Calculated properties

Within rVV10, lanthanum orthophosphate (P21/c) is found to have a K0 of 113 GPa. Measurements on it find a bulk modulus of 117 GPa (polycrystal). Sr-122 (I4/mmm) was studied in revPBE, where its formation energy per atom equals -0.52 eV per atom. Within HSEsol, Bi2Mo3O12 (P21/c) is found to have a formation energy per atom of -1.76 eV per atom. Within PBE+D3, corundum-type V2O3 (R-3c) is found to have a K0 of 216 GPa. In experiments on V2O3 (R-3c), the bulk modulus is 175 GPa (powder, X-ray diffraction under hydrostatic compression). Within RPBE, B2 cesium chloride is found to have a transverse optical phonon frequency at the Γ point of 48.3 1/cm. Experimentally, it has a zone-centre TO phonon of 101 cm⁻¹ (table mostly at 300 K). Within r2SCAN+D4, K2Sn2S5 (C2/c) is found to have a calculated VBM–CBM gap of 1.89 eV. In the lab, it shows a band gap of 2.36 eV (monoclinic). Within r2SCAN-L, Tl3CuNb2Se12 (P21/c) is found to have a calculated minimum vertical gap between the valence and conduction bands of 1.14 eV. monoclinic copper(II) oxide was studied in r2SCAN meta-GGA (remark: in its own antiferromagnetic order), where its magnetization M equals 0.00 μB per atom. CdCl2-type nickel dichloride was studied in DFT (PBE), where its formation energy per atom equals -0.68 eV per atom. Experimentally, it has a formation enthalpy of -305 kJ/mol (trigonal, 298 K). Within r2SCAN meta-GGA, BaFe2Se3 (Pnma) is found to have a cohesive energy of 4.26 eV per atom. demicheleite-(Br) (bismuth sulfide bromide) (Pnma) was studied in r2SCAN-L, where its cell volume per atom equals 28.6 Å³/atom. Experiment gives it a volume of 26.00 Å³/atom (diffraction). delafossite LaCuO2 was studied in LAK, where its unit-cell edge length a equals 3.882 Å and its lattice constant c equals 17.182 Å. Experiment gives it a = 3.833, c = 17.092 Å (delafossite). reedmergnerite (NaSi3BO8) was studied in HSE06+D3, where its C33 equals 124 GPa, its C44 equals 60.8 GPa and its C66 equals 40.6 GPa. molybdenum oxydichloride (C2/m) was studied in r2SCAN+D3, where its cell volume per atom equals 19.1 Å³/atom. perovskite potassium copper trifluoride (I4/mcm) was studied in DFT (PBE), where its formation energy per atom equals -2.09 eV per atom. Within DFT (PBE), L12-ordered Fe3Pt is found to have a formation energy per atom of -0.07 eV per atom.